CeNH (F4̄3m)
functional: r2SCAN
volume: 13.3 A^3/atom

potassium lithium gold telluride (K₃Li₂AuTe₃) (P6₃/mmc)
functional: PBE
volume: 32.2 A^3/atom

barium cobalt oxide (BaCoO₃) (Pm3̄m)
functional: r2SCAN
volume: 12.0 A^3/atom
measured: BaCoO3 (P-6m2): volume 13.11 Å³/atom (diffraction)

rubidium nickel scandium fluoride (Rb₂NiScF₆) (I4/mmm)
functional: r2SCAN+U
volume: 16.0 A^3/atom

cesium vanadium fluoride (CsVF₄) (P4/mbm)
functional: r2SCAN+U
volume: 16.5 A^3/atom

praseodymium ruthenium silicide (PrRuSi₂) (P2₁/m)
functional: r2SCAN
volume: 18.7 A^3/atom
measured: volume 18.32 Å³/atom (diffraction)

Ti₃Ac₂Si₂O₁₃ (Pm)
functional: r2SCAN
volume: 12.4 A^3/atom

Fe₂BiPbAgS₆ (Imm2)
functional: r2SCAN
volume: 22.7 A^3/atom

potassium molybdenum telluride (KMo₃Te₃) (P6₃/m)
functional: r2SCAN
volume: 27.4 A^3/atom

iron cobalt aluminum silicide (FeCo₃AlSi) (Immm)
functional: r2SCAN
volume: 11.0 A^3/atom

LiGa₃ intermetallic (Pm3̄m)
functional: r2SCAN
volume: 16.0 A^3/atom

Mn₆CaSiO₁₂ (I4₁/acd)
functional: r2SCAN+U
volume: 10.7 A^3/atom
measured: volume 10.52 Å³/atom (diffraction)

Cr2RuGe (F-43m)
functional: r2SCAN
volume: 13.5 A^3/atom

PdIF (I4mm)
functional: rev-vdW-DF2
volume: 28.0 A^3/atom

nickel palladium oxide (Ni₂PdO₄) (P4/mmm)
functional: r2SCAN+U
volume: 10.2 A^3/atom

GaGe₂IBr₆ (P1̄)
functional: r2SCAN+D4
volume: 33.7 A^3/atom

Ba₃P₂S₈ (R3̄m)
functional: r2SCAN+rVV10
volume: 25.1 A^3/atom

CsZn₂BO₃F₂ (R32)
functional: HSE06
volume: 18.4 A^3/atom

Gd₂Si₂Te (R3̄m)
functional: r2SCAN
volume: 23.7 A^3/atom

potassium nickel cobalt telluride (K₃Ni₄Co₂Te₆) (Immm)
functional: r2SCAN
volume: 24.3 A^3/atom

MnAlC2 (P63/mmc), no spin
functional: r2SCAN
volume: 8.4 A^3/atom

manganese silicide (Mn₃Si) (Pm3̄n)
functional: r2SCAN
volume: 12.7 A^3/atom
measured: Mn3Si (Fm-3m): volume 11.67 Å³/atom (diffraction)

barium cobalt oxide (Ba₃Co₃O₈) (Amm2)
functional: r2SCAN+U
volume: 14.3 A^3/atom

rubidium manganese hydride (Rb₃MnH₅) (I4/mcm)
functional: r2SCAN+rVV10
volume: 20.3 A^3/atom